First-principles data

We ran r2SCAN on Cl2OSr2 (#65) (at p = 6 GPa) and found that its cell length a is 4.882 Å, its cell parameter along the b axis is 13.04 Å, its unit-cell edge length c is 3.383 Å, its D_calc is 4.041 g/cm³, its average nearest-neighbour interatomic distance is 2.624 Å and its minimum distance from O to its nearest neighbors is 2.358 Å. We ran PBE+D3(BJ) on Br3Cl3TiZr (#157) and found that its cell length a is 6.512 Å, its unit-cell edge length c is 5.965 Å, its D_calc is 3.678 g/cm³, its average nearest-neighbour interatomic distance is 2.510 Å, its minimum distance from Zr to its nearest neighbors is 2.512 Å and its longest Zr bond length in the first coordination shell is 3.026 Å. In experiments on O2Sn (cassiterite, P42/mnm) at ambient pressure, the density is 6.8 g/cm³ (natural mineral, specific gravity). In experiments on O2Sn (rutile, P42/mnm) at ambient pressure, a = 4.737, c = 3.186 Å (low temperature). We ran PBEsol on rutile O2Sn (#136) (at p = 4 GPa) and found that its cell length a is 4.731 Å, its unit-cell edge length c is 3.202 Å, its D_calc is 6.984 g/cm³, its average nearest-neighbour interatomic distance is 2.047 Å and its average Sn-site bond length (6 nearest neighbors) is 2.056 Å. When TaNb5AsP5 (Cm) (+0.75% biaxial strain in the (010) plane) is calculated with PBEsol, the cell length a is 11.92 Å, the cell parameter along the b axis is 3.308 Å, the unit-cell edge length c is 10.11 Å, the D_calc is 7.602 g/cm³, the average nearest-neighbour interatomic distance is 2.530 Å and the minimum distance from Nb to its nearest neighbors is 2.518 Å. When CuO2Sn (#129) is calculated with rev-vdW-DF2, the cell length a is 3.827 Å, the unit-cell edge length c is 8.006 Å, the D_calc is 6.067 g/cm³ and the average nearest-neighbour interatomic distance is 2.025 Å. We ran r2SCAN on Au5Pd3Sn8 (#164) (under biaxial strain of +1.5% in the (0001) plane) and found that its cell length a is 4.282 Å, its unit-cell edge length c is 22.25 Å, its D_calc is 10.59 g/cm³, its average nearest-neighbour interatomic distance is 2.779 Å, its minimum distance from Au to its nearest neighbors is 2.755 Å and its longest Au bond length in the first coordination shell is 2.881 Å. We ran PBE on SeTeZn2 (#156) and found that its cell length a is 4.212 Å, its unit-cell edge length c is 6.915 Å, its D_calc is 5.273 g/cm³ and its average nearest-neighbour interatomic distance is 2.536 Å. We ran PBEsol on GeO8SnTi2 (#47) (+0.8% [001] uniaxial strain) and found that its cell length a is 2.975 Å, its cell parameter along the b axis is 6.532 Å, its unit-cell edge length c is 6.588 Å, its D_calc is 5.384 g/cm³, its average nearest-neighbour interatomic distance is 1.946 Å and its minimum distance from Ge to its nearest neighbors is 1.914 Å. We ran PBE+U on K2MnO7Ti2 (#18) and found that its cell length a is 8.375 Å, its cell parameter along the b axis is 8.760 Å and its unit-cell edge length c is 5.760 Å. We ran PBE on AlAs4In3 (#8) (+1% [100] uniaxial strain) and found that its cell length a is 14.35 Å, its cell parameter along the b axis is 4.280 Å, its unit-cell edge length c is 7.403 Å, its D_calc is 4.982 g/cm³, its average nearest-neighbour interatomic distance is 2.581 Å and its minimum distance from In to its nearest neighbors is 2.644 Å. In the lab, Y3GaO6 (Cmc21) shows a = 8.843, b = 11.098, c = 5.398 Å (powder, 295 K, X-ray diffraction, on the paper's own axes). When Y3GaO6 (Cmc21) (-0.5% uniaxial strain along [001]) is calculated with PBEsol, the cell length a is 8.803 Å, the cell parameter along the b axis is 11.04 Å, the unit-cell edge length c is 5.353 Å, the D_calc is 5.520 g/cm³, the average nearest-neighbour interatomic distance is 2.027 Å and the minimum distance from Ga to its nearest neighbors is 1.835 Å. We ran PBEsol on GeNi2PtSi2 (#25) (at p = 4 GPa) and found that its cell length a is 3.243 Å, its cell parameter along the b axis is 3.244 Å, its unit-cell edge length c is 14.42 Å, its D_calc is 9.658 g/cm³ and its average nearest-neighbour interatomic distance is 2.307 Å. We ran PBEsol on PdRuSi (P-62m) (+2% biaxial strain in the (0001) plane) and found that its cell length a is 6.358 Å, its unit-cell edge length c is 3.559 Å, its D_calc is 9.418 g/cm³, its average nearest-neighbour interatomic distance is 2.437 Å, its minimum distance from Ru to its nearest neighbors is 2.387 Å and its longest Ru bond length in the first coordination shell is 2.428 Å. When Co3Ge2Pd2Si3 (#65) (at p = 4 GPa) is calculated with PBEsol, the cell length a is 3.843 Å, the cell parameter along the b axis is 25.04 Å, the unit-cell edge length c is 2.628 Å, the D_calc is 8.131 g/cm³, the average nearest-neighbour interatomic distance is 2.377 Å and the minimum distance from Ge to its nearest neighbors is 2.350 Å. When CoNiCuSn (P21/m) (-1.5% uniaxial strain along [001]) is calculated with PBE, the cell length a is 4.752 Å, the cell parameter along the b axis is 4.286 Å, the unit-cell edge length c is 5.270 Å, the D_calc is 9.282 g/cm³, the average nearest-neighbour interatomic distance is 2.561 Å and the minimum distance from Ni to its nearest neighbors is 2.546 Å. We ran PBE on AlGa5N6 (#8) (under biaxial strain of -1.5% in the (001) plane) and found that its cell length a is 11.63 Å, its cell parameter along the b axis is 3.155 Å, its unit-cell edge length c is 7.683 Å, its D_calc is 5.606 g/cm³, its average nearest-neighbour interatomic distance is 1.933 Å and its minimum distance from Al to its nearest neighbors is 1.903 Å.